Compound	Symmetry	Case	expt.	Theory	Remark	net magnetic moment μ [μB per atom]
Pd3Rh	Pmmm	-	-	r2SCAN meta-GGA	doubtful	0.66
Ni3Ru5	Im-3m	-	-	r2SCAN meta-GGA	-	0.26
Co6Cu2IrRu6	Cm	-0.8% strain applied along the [001] axis	-	HISS	not the ground state	1.47
CoMn3	P4/nmm	-	-	r2SCAN+rVV10	doubtful	0.91
CFe2RuZn	P4/mmm	at a pressure of 10 GPa	-	DFT (PBEsol)	-	0.72
BaFeO6Pt	P-31c	collinear AFM, moments changing sign from one (0001) plane to the next	-	DFT-LDA	doubtful	0.00
CoRuNi2	Pm	-	-	BEEF-vdW	-	0.53
FeGeMn	Pmmn	at a pressure of 4 GPa	-	DFT-LDA	-	1.55
AuFePd4	Pmmm	spin-parallel state	-	HISS	-	0.71
MgNV3	Pm-3m	-	-	r2SCAN+SOC	-	0.51
Co2PbV	I4/mmm	constrained to the VCo2Ge lattice	-	HSE12s	-	1.14
CoNiPd4Sn2	Amm2	constrained to the AuPd4NiSn2 lattice	-	DFT (PBEsol)	-	0.18
CoCuRbTe2	I-4m2	-	-	DFT (PBEsol)	-	0.36
MgNi3	I4/mmm	-	-	DFT (PBEsol)	-	0.26
FeHf3Rh2	P4/mmm	(001) in-plane biaxial strain of +2.4%, no out-of-plane cell relaxation	-	DFT (PBEsol)	doubtful	0.11
Al2BaO8V2	P-3	-	-	revPBE0	-	0.15
ZrFePd2	I4/mmm	-	-	r2SCAN-L	-	0.62
Fe9Mn2Pd	P4/mmm	-	-	DFT (PBEsol)	-	1.84
CFeY2	Immm	-	-	r2SCAN meta-GGA	-	0.38
Co4EuSb3	P4/mmm	-	-	HSE06 hybrid DFT	-	1.60
silver ferrite (AgFeO2)	P63/mmc	spin spiral, turn angle 90°	-	DFT (PBEsol)	-	0.00
Li7Mn5O12	P2/m	-1% biaxial strain parallel to (100)	-	r2SCAN meta-GGA	doubtful: the run may have ended in a false, metastable or unconverged electronic or spin state	0.75
Pd5CoCu4Bi2	Cm	-	-	DFT-LDA	-	0.17
O8ScTa2V	P2	-	-	mBEEF	-	0.17
MnSb4Se7	C2/m	spin-parallel state	-	DFT (PBEsol)	-	0.42
FeHfO6Sr2	Fm-3m	-	-	DFT-LDA	-	0.20
Pd2Pt2Ni3	Cmmm	-	-	DFT (PBEsol)	-	0.42
CoNi3Pt12	P4/mmm	-	-	r2SCAN meta-GGA	-	0.45
B2Co3Sm	P6/mmm	-	saturation moment per atom = 0.03 μB (powder, 4.2 K, magnetization in fields to 5 T)	OFR2	-	1.00
C7H7Cl2CuN7	P-1	at 1.5 GPa	-	rVV10	doubtful: the cell isn't fully relaxed	0.04
MnZn12	Im-3	-	-	DFT-LDA	-	0.17
manganese aluminum germanide (MnAlGe)	Pmmn	+−+− spin arrangement	MnAlGe (Cu2Sb type, P4/nmm): saturation moment per atom = 0.567 μB (spontaneous moment)	r2SCAN meta-GGA	-	0.00